Calculated properties

According to hybrid DFT (HSE06), Pb6S3SeTe2 in C2/m, #12 (strained +1.8% in shear between [010] and [100]) has a lowest Γ-point phonon frequency excluding acoustic modes (imaginary reported as negative) of -35.40 1/cm.
At the Stillinger-Weber (force field) level, CdHgSe2 in Cm, #8 ((001)-plane biaxial strain: -1.5%) shows a lowest Γ-point phonon frequency excluding acoustic modes (imaginary reported as negative) of 52.93 1/cm.
According to r2SCAN+D3(BJ), 2H-SnS2 ((0001)-plane biaxial strain: -4.5%) has a lowest Γ-point phonon frequency excluding acoustic modes (imaginary reported as negative) of 213.4 1/cm, an orientation-averaged phonon thermal conductivity at 300 K of 15.08 W/(m·K), a phonon thermal conductivity perpendicular to the c-axis at 300 K of 21.93 W/(m·K) and a Tr(κ_L)/3 at 300 K with zero isotopic mass variance of 15.82 W/(m·K). Experimentally, SnS2 (P-3m1) has a thermal conductivity of 3.45 W/(m K) (nanostructure, 16 nm, in the basal plane, 295 K, microfabricated thermoelectric measurement platform).
According to DFT (PBEsol), InGaNAs in Pmn2_1, #31 has a lowest Γ-point phonon frequency excluding acoustic modes (imaginary reported as negative) of 54.11 1/cm.